DFT results

ordered LaRu<sub>3</sub>Si<sub>0.5</sub>Ge<sub>1.5</sub> [P-6m2, hexagonal] (biaxial ε<sub>∥</sub> = -1.2%, (0001) plane) was studied in PET-MAD-S 1.6 (machine-learned potential), where its E(ε) − E(0) equals 3.215 meV per atom and its average in-plane normal stress (+ tensile, − compressive) equals -2.541 GPa.
layered perovskite LiLaTiO<sub>4</sub> (biaxial ε<sub>∥</sub> = -0.75%, (001) plane) was studied in DFT (PBE), where its unit-cell parameter a equals 3.739 Å, its lattice constant c equals 12.49 Å, its ρ<sub>calc</sub> equals 4.899 g/cm^3, its avg. NN distance r<sub>NN</sub> equals 2.036 Å, its distance from lanthanum to the closest atom in its first coordination shell equals 2.384 Å and its longest La bond length in the first coordination shell equals 2.697 Å. As measured, unstrained LiLaTiO4 (Ruddlesden-Popper type, P4/nmm) has a = 3.772, c = 12.083 Å.
PbHgSe<sub>2</sub> [R3m, rhombohedral] was studied in GW (G0W0 from PBE), where its calculated E<sub>g</sub> equals 0.9 eV.
Within EAM (force field), CoPd<sub>2</sub>Ni<sub>3</sub> [Amm2, orthorhombic] (biaxial ε<sub>∥</sub> = -2.4%, (001) plane) is found to have an E(ε) − E(0) of 6.852 meV per atom and an average in-plane normal stress (+ tensile, − compressive) of -3.965 GPa.
CuAl2-type Zr<sub>2</sub>Fe was studied in DFT (LDA), where its volume equals 17 Å3/atom. Experiment gives it a volume of 19.01 Å³/atom (diffraction).
Ag2Li2PF [P4mm] (at 10 GPa) was studied in CHGNet 0.3.0 (machine-learned potential), where its volume equals 13 Å3/atom.
Within DFT (PBEsol), CoAg [P-6m2, hexagonal] is found to have a density of states within about 0.2 eV of the Fermi energy of 1.138 states/eV per atom, a mean Fermi speed of 3.027 10⁵ m/s, a spin polarization near the Fermi level of -73.41 % and a maximum spin magnetic moment on a single atom of 1.818 μB.
BaFI [F-43m, cubic] (4 GPa) was studied in DFT (LDA), where its unit-cell parameter a equals 7.164 Å, its ρ<sub>calc</sub> equals 5.117 g/cm^3, its avg. NN distance r<sub>NN</sub> equals 3.102 Å and its average nearest-neighbor distance at the 4-coordinate I site equals 3.102 Å. When BaFI (P4/nmm) is measured, the density is 5.45 g/cm³ (Eu-doped).
Pb<sub>2</sub>TeSeO<sub>6</sub> [Pm, monoclinic] was studied in DFT (r2SCAN) (remark: doubtful: it includes the strain energy of another functional's geometry), where its formation energy from the elements equals -1.2 eV/atom.
PtAgPb [Imma, orthorhombic] (strained +2.25% in shear between [010] and [100]) was studied in DFT (LDA), where its avg. NN distance r<sub>NN</sub> equals 2.794 Å, its distance from lead to the closest atom in its first coordination shell equals 3.004 Å and its longest Pb bond length in the first coordination shell equals 3.452 Å.
Within DFT (PBEsol), LuIn<sub>2</sub>Ga [P4/mmm, tetragonal] (uniaxially strained by +1.6% along [100], zero transverse strain) is found to have a density of states within about 0.2 eV of the Fermi energy of 0.395 states/eV per atom, a mean Fermi speed of 7.566 10⁵ m/s and a uniaxial stress σ (positive in tension) of 1.696 GPa.
Within DFT (PBEsol), CuAl3 [C2/m] (remark: without LO-TO splitting) is found to have a top zone-centre optical mode of 360 1/cm.
Y3NiO6 [Cmc21] was studied in PBE+U, where its magnetic moment per atom equals 0.3 μB per atom.
LaNbO<sub>4</sub> [Cmmm, orthorhombic] was studied in HSE06@PBE, where its calculated min. direct gap equals 4.454 eV. In the lab, LaNbO4 (monoclinic fergusonite, C2/c) shows a band gap of 4.35 eV (powder, UV-vis diffuse reflectance).
Within AM05, Cs<sub>2</sub>SnBr<sub>4</sub>Cl<sub>2</sub> [I4/mmm, tetragonal] is found to have a bulk modulus B<sub>0</sub> of 8 GPa.
Within MACE-MPA-0 (machine-learned potential), W<sub>3</sub>Mn<sub>3</sub>Pt<sub>2</sub> [P-6m2, hexagonal] is found to have a volume of 15 Å3/atom.
CoPd [R-3m, rhombohedral] (fixed CoCu cell) was studied in rSCAN, where its magnetic moment per atom equals 1.1 μB per atom. In the lab, unstrained CoPd (Fm-3m) shows a saturation moment per atom of 1.16 μB (extrapolated to 0 K and infinite field, magnetic induction).
Within DFT (PBE), TaNb2C3 [C2/m] (C2/m order with 39% unlike pairs) (remark: doubtful: it includes the strain energy of another functional's geometry) is found to have a total energy with respect to the C2/m configuration with 44% unlike-atom pairs of 0.305 meV per atom.
Within DFT (LDA), PtCuSn<sub>2</sub> [P-3m1, trigonal] (biaxial ε<sub>∥</sub> = -1%, (0001) plane) is found to have an out-of-plane strain normal to (0001) of 0.881 %.
Within DFT (PBEsol), Pb<sub>2</sub>ZrNbO<sub>6</sub> [P4/mmm, tetragonal] (-1.5% uniaxial strain parallel to [110]) is found to have a volume of 14 Å3/atom.
Fe<sub>3</sub>PdNi<sub>2</sub> [C2/m, monoclinic] (biaxial ε<sub>∥</sub> = +1%, (001) plane) was studied in WC, where its magnetic moment per atom equals 1.6 μB per atom.
Rh<sub>5</sub>B<sub>4</sub> [P6<sub>3</sub>/mmc, hexagonal] (5 GPa) was studied in DFT (PBE) (remark: doubtful), where its density of states within about 0.4 eV of the Fermi energy equals 0.327 states/eV per atom.
trigonal Te [P3<sub>2</sub>21, trigonal] (-4.5% uniaxial strain parallel to [1-100]) was studied in PBE+D3(BJ), where its mean transverse normal strain equals 1.389 %.
Fe2CoCu [P2/m] (+1.2% biaxial strain in the (001) plane) was studied in DFT (PBE), where its unit-cell parameter a equals 4.472 Å, its length of lattice vector b equals 2.554 Å, its lattice constant c equals 4.402 Å, its ρ<sub>calc</sub> equals 8.246 g/cm^3, its avg. NN distance r<sub>NN</sub> equals 2.536 Å and its distance from iron to the closest atom in its first coordination shell equals 2.536 Å.